Calculated properties

In experiments on PbSe (Fm-3m), the volume is 28.71 Å³/atom (diffraction). When B2 PbSe is calculated with rSCAN, the V/N is 26.4 Å^3/atom.
When V2Pb (space group I4/mmm) is calculated with r2SCAN-L, the near-Fermi-level density of states (DOS, window half-width ≈ 0.2 eV) is 0.693 states/eV per atom and the ⟨v_F⟩ is 2.843 10⁵ m/s.
As measured, unstrained AuCu (P4/mmm) has a volume of 14.39 Å³/atom (diffraction). When cubic AuCu (space group Pm-3m, cubic) (-2.4% biaxial strain in the (001) plane) is calculated with DFT (PBEsol), the V/N is 14.2 Å^3/atom.
We ran evGW0@PBEsol on Na3TaF8 (space group C2/c) (at 8 GPa) and found that its calculated smallest direct gap is 10.20 eV.